Calculated properties

1. CSiTi2 (space group #26): r²SCAN lattice constant a 3.179 Å, lattice constant b 4.707 Å, lattice constant c 6.317 Å, density 4.773 g/cm³, mean distance to the nearest neighbour 2.199 Å
2. GeNSc2 (space group #194): GGA-PBEsol lattice constant a 3.201 Å, lattice constant c 13.51 Å, density 4.892 g/cm³, mean distance to the nearest neighbour 2.368 Å
3. TiSn2Se6 (space group C2/m), -3% biaxial strain in the (001) plane: r2SCAN+rVV10 lattice constant a 13.45 Å, lattice constant b 3.628 Å, lattice constant c 9.307 Å, density 5.765 g/cm³, mean distance to the nearest neighbour 2.615 Å, shortest distance from Sn to its first shell of neighbours 2.653 Å
4. NbNiTi (space group #107): r²SCAN lattice constant a 2.933 Å, lattice constant c 10.53 Å, density 7.312 g/cm³, mean distance to the nearest neighbour 2.589 Å
5. AsCl4FFr2O (space group #107), [001] axis strained uniaxially by -1.6%: HSE06 lattice constant a 7.231 Å, lattice constant c 10.59 Å, density 4.186 g/cm³, mean distance to the nearest neighbour 2.422 Å, shortest distance from O to its first shell of neighbours 1.649 Å, longest distance from O to its first shell of neighbours 1.649 Å
6. AlSb (space group F-43m): HSE06 lattice constant a 6.169 Å, density 4.208 g/cm³, mean distance to the nearest neighbour 2.671 Å, shortest distance from Al to its first shell of neighbours 2.671 Å, longest distance from Al to its first shell of neighbours 2.671 Å; vs experiment: a = 6.136 Å (sphalerite, 298 K), density 4.26 g/cm³ (cubic, 298 K)
7. tristrontium aluminate (Sr3Al2O6) (space group #139): r²SCAN lattice constant a 3.751 Å, lattice constant c 20.22 Å, density 4.821 g/cm³, mean distance to the nearest neighbour 2.038 Å, shortest distance from O to its first shell of neighbours 1.796 Å, longest distance from O to its first shell of neighbours 1.911 Å
8. CaCu4P2 (space group #166), under biaxial strain of -0.5% in the (0001) plane: r²SCAN lattice constant a 3.974 Å, lattice constant c 22.45 Å, density 5.780 g/cm³, mean distance to the nearest neighbour 2.418 Å, shortest distance from P to its first shell of neighbours 2.313 Å, longest distance from P to its first shell of neighbours 2.349 Å
9. CuInO3SSr2 (space group #129): HSE06 lattice constant a 4.092 Å, lattice constant c 15.55 Å, density 5.532 g/cm³, mean distance to the nearest neighbour 2.265 Å, shortest distance from In to its first shell of neighbours 2.080 Å, longest distance from In to its first shell of neighbours 2.083 Å; vs experiment: a = 4.092 Å (powder XRD)
10. ilmenite nickel titanium oxide, [0001] axis strained uniaxially by -1%: HSE06 (remark: not the ground state) lattice constant a 5.034 Å, lattice constant c 13.65 Å, density 5.141 g/cm³, mean distance to the nearest neighbour 1.896 Å, shortest distance from Ti to its first shell of neighbours 1.858 Å, longest distance from Ti to its first shell of neighbours 2.084 Å; vs experiment: unstrained NiTiO3 (R-3): a = 5.03, c = 13.79 Å, density 5.097 g/cm³
11. Ag3CsSe2 (space group #164): r²SCAN lattice constant a 5.928 Å, lattice constant c 6.683 Å, density 5.017 g/cm³, mean distance to the nearest neighbour 2.712 Å
12. HfS3Se7Zr4 (space group #156): r2SCAN+D3(BJ) lattice constant a 3.744 Å, lattice constant c 30.41 Å, density 5.363 g/cm³, mean distance to the nearest neighbour 2.634 Å
13. open-framework Si (Si24) (space group Cmcm): r²SCAN lattice constant a 3.832 Å, lattice constant b 10.72 Å, lattice constant c 12.69 Å, density 2.149 g/cm³, mean distance to the nearest neighbour 2.343 Å; vs experiment: a = 3.818, b = 10.692, c = 12.637 Å (powder X-ray diffraction, on the paper's own axes), density 2.163 g/cm³ (Si24)
14. SSeTe2Zr2 (space group #160): rVV10 lattice constant a 3.810 Å, lattice constant c 39.97 Å, density 5.439 g/cm³, mean distance to the nearest neighbour 2.762 Å
15. InLuMg2Y2 (space group #164), under biaxial strain of +0.75% in the (0001) plane: r²SCAN lattice constant a 5.339 Å, lattice constant c 6.482 Å, density 5.357 g/cm³, mean distance to the nearest neighbour 3.168 Å, shortest distance from Mg to its first shell of neighbours 3.132 Å, longest distance from Mg to its first shell of neighbours 3.805 Å
16. AlNY3 (space group #221), under biaxial strain of +1.6% in the (111) plane: r²SCAN lattice constant a 4.808 Å, density 4.599 g/cm³, mean distance to the nearest neighbour 2.598 Å, shortest distance from N to its first shell of neighbours 2.404 Å, longest distance from N to its first shell of neighbours 2.404 Å, strain normal to the (111) plane -0.770 %
17. MgCu2Ga (space group P4/mmm): r²SCAN lattice constant a 4.071 Å, lattice constant c 3.368 Å, density 6.579 g/cm³, mean distance to the nearest neighbour 2.642 Å, shortest distance from Ga to its first shell of neighbours 2.642 Å, longest distance from Ga to its first shell of neighbours 2.878 Å
18. O6Sc3Y (space group #148): r²SCAN lattice constant a 9.045 Å, lattice constant c 10.79 Å, density 4.167 g/cm³, mean distance to the nearest neighbour 2.070 Å, mean distance from Y to its 6 nearest neighbours 2.213 Å
19. OPYZn (space group #129): r²SCAN lattice constant a 3.883 Å, lattice constant c 8.667 Å, density 5.116 g/cm³, mean distance to the nearest neighbour 2.344 Å
20. PdV4 (space group #69): r²SCAN lattice constant a 4.237 Å, lattice constant b 4.242 Å, lattice constant c 15.11 Å, density 7.589 g/cm³, mean distance to the nearest neighbour 2.570 Å, mean distance from Pd to its 14 nearest neighbours 2.821 Å
21. TbAgTe2 (space group P-421m): GGA-PBEsol lattice constant a 6.968 Å, lattice constant c 9.400 Å, density 7.598 g/cm³, mean distance to the nearest neighbour 2.889 Å, shortest distance from Ag to its first shell of neighbours 2.860 Å, longest distance from Ag to its first shell of neighbours 2.860 Å
22. B2NP (space group #160), under biaxial strain of +0.75% in the (0001) plane: r²SCAN lattice constant a 2.937 Å, lattice constant c 28.49 Å, density 3.117 g/cm³, mean distance to the nearest neighbour 1.692 Å, shortest distance from N to its first shell of neighbours 1.533 Å, longest distance from N to its first shell of neighbours 1.770 Å
23. Sc3InGaN5 (space group Imm2): HSE06 lattice constant a 3.166 Å, lattice constant b 4.508 Å, lattice constant c 15.67 Å, density 5.784 g/cm³, mean distance to the nearest neighbour 2.189 Å, mean distance from Sc to its 6 nearest neighbours 2.240 Å
24. Cu2InMg (space group #225): r²SCAN lattice constant a 6.297 Å, density 7.081 g/cm³, mean distance to the nearest neighbour 2.727 Å
25. MgLa2SiO6 (space group I4/m), +1.2% biaxial strain in the (001) plane: r²SCAN lattice constant a 5.439 Å, lattice constant c 7.587 Å, density 6.306 g/cm³, mean distance to the nearest neighbour 1.969 Å, shortest distance from Si to its first shell of neighbours 1.778 Å, longest distance from Si to its first shell of neighbours 1.813 Å
26. KO2RbZn (space group #107): HSE06 lattice constant a 4.059 Å, lattice constant c 13.45 Å, density 3.327 g/cm³, mean distance to the nearest neighbour 2.145 Å
27. As3GaIn6Sb4 (space group #8), at a pressure of 1 GPa: r²SCAN lattice constant a 19.27 Å, lattice constant b 4.432 Å, lattice constant c 10.82 Å, density 5.689 g/cm³, mean distance to the nearest neighbour 2.657 Å, shortest distance from As to its first shell of neighbours 2.475 Å
28. AlAs3In4P2 (space group #160): r²SCAN lattice constant a 4.199 Å, lattice constant c 51.51 Å, density 4.896 g/cm³, mean distance to the nearest neighbour 2.538 Å
29. Hf3N4Ti (space group #139): r²SCAN lattice constant a 4.471 Å, lattice constant c 8.928 Å, density 11.90 g/cm³, mean distance to the nearest neighbour 2.231 Å
30. AgMgY2 (space group #99): r²SCAN lattice constant a 3.705 Å, lattice constant c 7.483 Å, density 5.011 g/cm³, mean distance to the nearest neighbour 3.100 Å
31. F6InNaSn (space group #149), under biaxial strain of +0.5% in the (0001) plane: HSE06 lattice constant a 5.878 Å, lattice constant c 5.740 Å, density 3.582 g/cm³, mean distance to the nearest neighbour 2.113 Å, shortest distance from Na to its first shell of neighbours 2.343 Å, longest distance from Na to its first shell of neighbours 2.343 Å
32. C3MoNbTa2 (space group #160): r²SCAN lattice constant a 3.100 Å, lattice constant c 30.46 Å, density 11.53 g/cm³, mean distance to the nearest neighbour 2.184 Å